Simulation summary

Within PBEsol, tetragonal potassium palladium(II) chloride [P4/mmm] (remark: doubtful) is found to have a mean phonon thermal conductivity κ_ph at a temperature of 300 K of 0.667 W m⁻¹ K⁻¹, a 300 K lattice thermal conductivity (LTC) transverse to the c axis of 0.689 W m⁻¹ K⁻¹ and a mean phonon thermal conductivity κ_ph at room temperature, excluding phonon-isotope scattering of 0.672 W m⁻¹ K⁻¹.
Within PET-OMAD-S (machine-learned potential), cubic BaF2 [Fm-3m] (-3% biaxial strain in the (001) plane) is found to have a mean phonon thermal conductivity κ_ph at a temperature of 300 K of 7.846 W m⁻¹ K⁻¹, a 300 K lattice thermal conductivity (LTC) transverse to the c axis of 7.711 W m⁻¹ K⁻¹, a c-axis κ_lat at room temperature of 8.117 W m⁻¹ K⁻¹ and a mean phonon thermal conductivity κ_ph at room temperature, excluding phonon-isotope scattering of 7.869 W m⁻¹ K⁻¹. When unstrained BaF2 (Fm-3m) is measured, the thermal conductivity is 12 W/(m K) and the thermal conductivity is 0.109 W/(cm K) (single crystal, 305 K). When unstrained BaF2 (fluorite, Fm-3m) is measured, the thermal conductivity is 12 W/(m K) (300 K).
Within PET-MAD-S 1.6 (machine-learned potential), Ag2InAlSe4 [I-4] is found to have a mean phonon thermal conductivity κ_ph at a temperature of 300 K of 0.934 W m⁻¹ K⁻¹, a 300 K lattice thermal conductivity (LTC) transverse to the c axis of 0.967 W m⁻¹ K⁻¹, a c-axis κ_lat at room temperature of 0.867 W m⁻¹ K⁻¹ and a mean phonon thermal conductivity κ_ph at room temperature, excluding phonon-isotope scattering of 0.936 W m⁻¹ K⁻¹.
Within PET-OMat-S (machine-learned potential), trigonal As2O6Pb [P-31m] is found to have a mean phonon thermal conductivity κ_ph at a temperature of 300 K of 6.561 W m⁻¹ K⁻¹, a 300 K lattice thermal conductivity (LTC) transverse to the c axis of 8.383 W m⁻¹ K⁻¹, a c-axis κ_lat at room temperature of 2.917 W m⁻¹ K⁻¹ and a mean phonon thermal conductivity κ_ph at room temperature, excluding phonon-isotope scattering of 6.574 W m⁻¹ K⁻¹.
Within r2SCAN, KNa4CuO2Se [P4/mmm] is found to have a mean phonon thermal conductivity κ_ph at a temperature of 300 K of 2.018 W m⁻¹ K⁻¹, a 300 K lattice thermal conductivity (LTC) transverse to the c axis of 2.277 W m⁻¹ K⁻¹, a c-axis κ_lat at room temperature of 1.499 W m⁻¹ K⁻¹ and a mean phonon thermal conductivity κ_ph at room temperature, excluding phonon-isotope scattering of 2.028 W m⁻¹ K⁻¹.
tetragonal CdCsLiTe2 [I-4m2] was studied in r2SCAN, where its mean phonon thermal conductivity κ_ph at a temperature of 300 K equals 0.983 W m⁻¹ K⁻¹, its 300 K lattice thermal conductivity (LTC) transverse to the c axis equals 1.176 W m⁻¹ K⁻¹, its c-axis κ_lat at room temperature equals 0.596 W m⁻¹ K⁻¹ and its mean phonon thermal conductivity κ_ph at room temperature, excluding phonon-isotope scattering equals 0.995 W m⁻¹ K⁻¹.
cubic Ba2O6SnZr [Fm-3m] was studied in PET-OMat-S (machine-learned potential), where its mean phonon thermal conductivity κ_ph at a temperature of 300 K equals 7.106 W m⁻¹ K⁻¹ and its mean phonon thermal conductivity κ_ph at room temperature, excluding phonon-isotope scattering equals 7.179 W m⁻¹ K⁻¹.
Within r2SCAN, cubic Ga4MgO8Zn [F-43m] is found to have a mean phonon thermal conductivity κ_ph at a temperature of 300 K of 22.84 W m⁻¹ K⁻¹ and a mean phonon thermal conductivity κ_ph at room temperature, excluding phonon-isotope scattering of 23.17 W m⁻¹ K⁻¹. As measured, Zn0.5Mg0.5Ga2O4 (alloy, spinel, Fd-3m) has a thermal conductivity of 10.34 W/(m K) (single crystal, 298 K).
tetragonal MgO2Zn [P4/mmm] (SL with (m, n) = (3, 3)) was studied in r2SCAN, where its mean phonon thermal conductivity κ_ph at a temperature of 300 K equals 12.96 W m⁻¹ K⁻¹, its 300 K lattice thermal conductivity (LTC) transverse to the c axis equals 14.51 W m⁻¹ K⁻¹, its c-axis κ_lat at room temperature equals 9.852 W m⁻¹ K⁻¹ and its mean phonon thermal conductivity κ_ph at room temperature, excluding phonon-isotope scattering equals 13.18 W m⁻¹ K⁻¹.
Within r2SCAN, MgCN2 [R-3m] (remark: doubtful: two programs disagree under PBEsol) is found to have a mean phonon thermal conductivity κ_ph at a temperature of 300 K of 27.05 W m⁻¹ K⁻¹, a 300 K lattice thermal conductivity (LTC) transverse to the c axis of 25.80 W m⁻¹ K⁻¹, a c-axis κ_lat at room temperature of 29.57 W m⁻¹ K⁻¹ and a mean phonon thermal conductivity κ_ph at room temperature, excluding phonon-isotope scattering of 28.08 W m⁻¹ K⁻¹.
trigonal AlAsGaSb [P3m1] (P = 6 GPa) was studied in r2SCAN, where its mean phonon thermal conductivity κ_ph at a temperature of 300 K equals 32.07 W m⁻¹ K⁻¹, its 300 K lattice thermal conductivity (LTC) transverse to the c axis equals 35.41 W m⁻¹ K⁻¹, its c-axis κ_lat at room temperature equals 25.41 W m⁻¹ K⁻¹ and its mean phonon thermal conductivity κ_ph at room temperature, excluding phonon-isotope scattering equals 32.79 W m⁻¹ K⁻¹.
Within r2SCAN, trigonal Be2KLiP2 [P-3m1] is found to have a mean phonon thermal conductivity κ_ph at a temperature of 300 K of 7.194 W m⁻¹ K⁻¹, a 300 K lattice thermal conductivity (LTC) transverse to the c axis of 9.793 W m⁻¹ K⁻¹, a c-axis κ_lat at room temperature of 1.996 W m⁻¹ K⁻¹ and a mean phonon thermal conductivity κ_ph at room temperature, excluding phonon-isotope scattering of 7.279 W m⁻¹ K⁻¹.
monoclinic Mg3O4Zn [C2/m] (P = 6 GPa) was studied in PET-OMat-S (machine-learned potential), where its mean phonon thermal conductivity κ_ph at a temperature of 300 K equals 14.67 W m⁻¹ K⁻¹ and its mean phonon thermal conductivity κ_ph at room temperature, excluding phonon-isotope scattering equals 15.31 W m⁻¹ K⁻¹.
trigonal MgSe2Zn [P3m1] (P = 3 GPa) was studied in r2SCAN, where its mean phonon thermal conductivity κ_ph at a temperature of 300 K equals 12.83 W m⁻¹ K⁻¹, its 300 K lattice thermal conductivity (LTC) transverse to the c axis equals 13.81 W m⁻¹ K⁻¹, its c-axis κ_lat at room temperature equals 10.88 W m⁻¹ K⁻¹ and its mean phonon thermal conductivity κ_ph at room temperature, excluding phonon-isotope scattering equals 13.62 W m⁻¹ K⁻¹.
trigonal Al3GaN4 [P3m1] (-1.2% [0001] uniaxial strain) was studied in PET-MAD-S 1.6 (machine-learned potential), where its mean phonon thermal conductivity κ_ph at a temperature of 300 K equals 144.9 W m⁻¹ K⁻¹, its 300 K lattice thermal conductivity (LTC) transverse to the c axis equals 176.1 W m⁻¹ K⁻¹, its c-axis κ_lat at room temperature equals 82.71 W m⁻¹ K⁻¹ and its mean phonon thermal conductivity κ_ph at room temperature, excluding phonon-isotope scattering equals 150.3 W m⁻¹ K⁻¹.
Within PET-OMAD-S (machine-learned potential), trigonal Al2GaSb3 [P3m1] (P = 2 GPa) is found to have a mean phonon thermal conductivity κ_ph at a temperature of 300 K of 28.18 W m⁻¹ K⁻¹, a 300 K lattice thermal conductivity (LTC) transverse to the c axis of 28.83 W m⁻¹ K⁻¹, a c-axis κ_lat at room temperature of 26.88 W m⁻¹ K⁻¹ and a mean phonon thermal conductivity κ_ph at room temperature, excluding phonon-isotope scattering of 28.71 W m⁻¹ K⁻¹.
Within PET-MAD-S 1.6 (machine-learned potential), w-boron nitride [P63mc] is found to have a mean phonon thermal conductivity κ_ph at a temperature of 300 K of 667.2 W m⁻¹ K⁻¹, a 300 K lattice thermal conductivity (LTC) transverse to the c axis of 678.5 W m⁻¹ K⁻¹, a c-axis κ_lat at room temperature of 644.5 W m⁻¹ K⁻¹ and a mean phonon thermal conductivity κ_ph at room temperature, excluding phonon-isotope scattering of 1184 W m⁻¹ K⁻¹. In the lab, BN (cubic, F-43m) shows a thermal conductivity of 749 W/(m K) (300 K). In the lab, BN (hexagonal, P63/mmc) shows a thermal conductivity of 400 W/(m K) (in the basal plane) and a thermal conductivity of 3 W/(m K) (along c, approximate value).
orthorhombic Al3AsPSb [C222] (-3% [010] uniaxial strain) was studied in PET-OMat-S (machine-learned potential), where its mean phonon thermal conductivity κ_ph at a temperature of 300 K equals 20.62 W m⁻¹ K⁻¹ and its mean phonon thermal conductivity κ_ph at room temperature, excluding phonon-isotope scattering equals 20.88 W m⁻¹ K⁻¹.
Within r2SCAN, rhombohedral Hg2Mg2Se5Zn [R3m] (remark: doubtful) is found to have a mean phonon thermal conductivity κ_ph at a temperature of 300 K of 1.550 W m⁻¹ K⁻¹, a 300 K lattice thermal conductivity (LTC) transverse to the c axis of 1.987 W m⁻¹ K⁻¹, a c-axis κ_lat at room temperature of 0.677 W m⁻¹ K⁻¹ and a mean phonon thermal conductivity κ_ph at room temperature, excluding phonon-isotope scattering of 1.575 W m⁻¹ K⁻¹.
Within PET-MAD-S 1.6+D3(BJ) (machine-learned potential), orthorhombic AlBN2 [Pmn21] ((001) biaxial strain, ε = -1%) is found to have a mean phonon thermal conductivity κ_ph at a temperature of 300 K of 86.61 W m⁻¹ K⁻¹ and a mean phonon thermal conductivity κ_ph at room temperature, excluding phonon-isotope scattering of 88.58 W m⁻¹ K⁻¹.
indium(III) antimonide-I (P = 1 GPa) was studied in r2SCAN, where its mean phonon thermal conductivity κ_ph at a temperature of 300 K equals 16.92 W m⁻¹ K⁻¹ and its mean phonon thermal conductivity κ_ph at room temperature, excluding phonon-isotope scattering equals 17.05 W m⁻¹ K⁻¹. When InSb (F-43m) at ambient pressure is measured, the thermal conductivity is 0.17 W/(cm K) (273 K).
Within PET-OMAD-S (machine-learned potential), tetragonal Hf2O8SiTi [I-4m2] is found to have a mean phonon thermal conductivity κ_ph at a temperature of 300 K of 5.303 W m⁻¹ K⁻¹, a 300 K lattice thermal conductivity (LTC) transverse to the c axis of 4.742 W m⁻¹ K⁻¹, a c-axis κ_lat at room temperature of 6.426 W m⁻¹ K⁻¹ and a mean phonon thermal conductivity κ_ph at room temperature, excluding phonon-isotope scattering of 5.318 W m⁻¹ K⁻¹.
orthorhombic aluminum orthophosphate [Cmcm] was studied in PET-OMAD-S (machine-learned potential), where its mean phonon thermal conductivity κ_ph at a temperature of 300 K equals 18.87 W m⁻¹ K⁻¹ and its mean phonon thermal conductivity κ_ph at room temperature, excluding phonon-isotope scattering equals 18.89 W m⁻¹ K⁻¹.
Within PET-MAD-S 1.6+D3(BJ) (machine-learned potential), zinc-blende aluminium antimonide is found to have a mean phonon thermal conductivity κ_ph at a temperature of 300 K of 44.91 W m⁻¹ K⁻¹ and a mean phonon thermal conductivity κ_ph at room temperature, excluding phonon-isotope scattering of 45.95 W m⁻¹ K⁻¹. Experiment gives AlSb (F-43m) a thermal conductivity of 0.56 W/(cm K) (zincblende, polycrystal, 300 K, large grain).
CuInSe2 [P-4m2] (-3% biaxial strain in the (001) plane) was studied in PET-OMAD-S+D3(BJ) (machine-learned potential), where its mean phonon thermal conductivity κ_ph at a temperature of 300 K equals 4.178 W m⁻¹ K⁻¹, its 300 K lattice thermal conductivity (LTC) transverse to the c axis equals 4.322 W m⁻¹ K⁻¹, its c-axis κ_lat at room temperature equals 3.891 W m⁻¹ K⁻¹ and its mean phonon thermal conductivity κ_ph at room temperature, excluding phonon-isotope scattering equals 4.215 W m⁻¹ K⁻¹. Experiment gives unstrained CuInSe2 (I-42d) a thermal conductivity of 0.086 W/(cm K) (273 K) and a thermal conductivity of 3.7 W/(m K) (298 K). Experiment gives unstrained CuInSe2 (chalcopyrite, I-42d) a thermal conductivity of 3.7 W/(m K) (300 K).
Within PET-MAD-S 1.6 (machine-learned potential), GaAlP2 [P-4m2] (at 1.5 GPa) is found to have a mean phonon thermal conductivity κ_ph at a temperature of 300 K of 51.94 W m⁻¹ K⁻¹, a 300 K lattice thermal conductivity (LTC) transverse to the c axis of 56.89 W m⁻¹ K⁻¹, a c-axis κ_lat at room temperature of 42.02 W m⁻¹ K⁻¹ and a mean phonon thermal conductivity κ_ph at room temperature, excluding phonon-isotope scattering of 53.46 W m⁻¹ K⁻¹.
CdHgTe2 [P-4m2] (1 + 1 superlattice) was studied in r2SCAN (remark: doubtful: two programs disagree under PBEsol), where its mean phonon thermal conductivity κ_ph at a temperature of 300 K equals 1.304 W m⁻¹ K⁻¹, its 300 K lattice thermal conductivity (LTC) transverse to the c axis equals 1.356 W m⁻¹ K⁻¹ and its mean phonon thermal conductivity κ_ph at room temperature, excluding phonon-isotope scattering equals 1.308 W m⁻¹ K⁻¹.
Within PET-OMAD-S+D3(BJ) (machine-learned potential), tetragonal Al3PSb2 [I-4m2] ((110) biaxial strain, ε = -0.5%) is found to have a mean phonon thermal conductivity κ_ph at a temperature of 300 K of 20.55 W m⁻¹ K⁻¹, a 300 K lattice thermal conductivity (LTC) transverse to the c axis of 23.16 W m⁻¹ K⁻¹ and a mean phonon thermal conductivity κ_ph at room temperature, excluding phonon-isotope scattering of 20.78 W m⁻¹ K⁻¹.
Within PET-OMat-S (machine-learned potential), cubic potassium tantalum oxide (starting from the Pm-3m structure) is found to have a mean phonon thermal conductivity κ_ph at a temperature of 300 K of 10.82 W m⁻¹ K⁻¹ and a mean phonon thermal conductivity κ_ph at room temperature, excluding phonon-isotope scattering of 10.87 W m⁻¹ K⁻¹. In experiments on it, the thermal conductivity is 13.4 W/(m K) (300 K, 3-omega).
CsZnAs [P63/mmc] was studied in r2SCAN (remark: doubtful: two programs disagree under PBEsol), where its mean phonon thermal conductivity κ_ph at a temperature of 300 K equals 2.782 W m⁻¹ K⁻¹, its 300 K lattice thermal conductivity (LTC) transverse to the c axis equals 3.460 W m⁻¹ K⁻¹, its c-axis κ_lat at room temperature equals 1.426 W m⁻¹ K⁻¹ and its mean phonon thermal conductivity κ_ph at room temperature, excluding phonon-isotope scattering equals 2.821 W m⁻¹ K⁻¹.
Within r2SCAN+D3(BJ), β-gallium(II) selenide (P = 2 GPa) is found to have a mean phonon thermal conductivity κ_ph at a temperature of 300 K of 18.35 W m⁻¹ K⁻¹, a 300 K lattice thermal conductivity (LTC) transverse to the c axis of 25.55 W m⁻¹ K⁻¹, a c-axis κ_lat at room temperature of 3.938 W m⁻¹ K⁻¹ and a mean phonon thermal conductivity κ_ph at room temperature, excluding phonon-isotope scattering of 19.41 W m⁻¹ K⁻¹. When GaSe (P-6m2) at ambient pressure is measured, the thermal conductivity is 2 W/(m K) (single crystal, along c, 300 K, read from curves of Guseinov & Rasulov 1966). When GaSe (phase not stated) at ambient pressure is measured, the thermal conductivity is 9 W/(m K) (in the basal plane).
antifluorite disodium selenide [Fm-3m] was studied in PET-OMAD-S (machine-learned potential), where its mean phonon thermal conductivity κ_ph at a temperature of 300 K equals 3.391 W m⁻¹ K⁻¹ and its mean phonon thermal conductivity κ_ph at room temperature, excluding phonon-isotope scattering equals 3.420 W m⁻¹ K⁻¹.